Q: What does HSE06@PBE give for a sheet of WMoO6 (space group Pmn2_1, #31) (2L)?
A: The calculated band gap is 2.97 eV.

Q: What does PBE give for the (11-20) surface of InBNP (space group P3m1) (8.4 Å film)?
A: The ionization energy is 4.83 eV.

Q: What does PET-OMat-S (machine-learned potential) give for the WMoN2(11-20) surface (space group P3m1, #156) (film 5.8 angstroms in thickness)?
A: The surface energy is 1.26 J/m2.

Task: estimate the PBEsol result for ZrNb3C2N2 (space group P3m1).
Answer: density of states within about 0.2 eV of the Fermi level 0.393 states/eV per atom, shear modulus (Hill average) 153.8 GPa, Young's modulus (Hill average) 394.8 GPa, elastic constant C11 547.0 GPa, elastic constant C12 177.8 GPa and elastic constant C13 175.6 GPa

Task: estimate the optB88-vdW result for the t-hafnium oxide(100) surface (film 9.0 angstroms in thickness) (remark: doubtful: it includes the strain energy of another functional's geometry).
Answer: surface energy 1.83 J/m2

Q: What does PBEsol give for the CoAg(10-10) surface (space group R-3m, #166) (film 4.6 angstroms in thickness)?
A: The net moment is 0.90 μB/atom.

Q: What does PBE give for a (001) film of potassium iodide (ca. 11 Å thick)?
A: The ionization energy is 5.70 eV.

Task: estimate the PBEsol result for the Pt3In2(0001) surface (space group P6_3/mmc, #194) (film 13.7 angstroms in thickness).
Answer: surface energy 1.20 J/m2

Q: What does HSE06 give for rock-salt NaBr (space group Fm-3m)?
A: The calculated band gap is 5.28 eV.
In the lab, it shows a band gap of 7.1 eV.

Task: estimate the PBE result for the Al3BP4(010) surface (space group Cm, #8) (film 3.7 angstroms in thickness).
Answer: electron affinity 3.98 eV

Q: What does MACE-MPA-0 (machine-learned potential) give for the Au3CuSn4(10-10) surface (space group P-3m1, #164) (film 7.4 angstroms in thickness)?
A: The surface energy is 0.50 J/m2.

Q: What does PBE+D3(BJ) give for a sheet of 1T-TiSe2 (space group P-3m1) (2 layers)?
A: The density of states within about 0.2 eV of the Fermi level is 0.287 states/eV per atom.

Q: What does SevenNet-l3i5 (machine-learned potential) give for Ti_i⁰ in 1T-titanium disulfide ((0001) biaxial strain ε = +1.5%, 27-atom cell, Ti-rich limit) (remark: doubtful: it includes the strain energy of another functional's geometry)?
A: The defect formation energy is -2.83 eV.

Task: estimate the rev-vdW-DF2 result for the LiAlSi(001) surface (space group P4/nmm, #129) (film 13.2 angstroms in thickness).
Answer: work function 3.38 eV

Q: What does PBE give for the PtCuAl(010) surface (space group Ima2, #46) (film 9.8 angstroms in thickness)?
A: The work function is 4.60 eV.

Task: estimate the PBE result for Li2NiW2O8 (space group P-1, #2).
Answer: lattice constant a 4.955 Å, lattice constant b 5.633 Å and lattice constant c 5.885 Å
Measurements on it find a = 4.904, b = 5.597, c = 5.836 Å (triclinic, 300 K, powder XRD refinement, on the paper's own axes).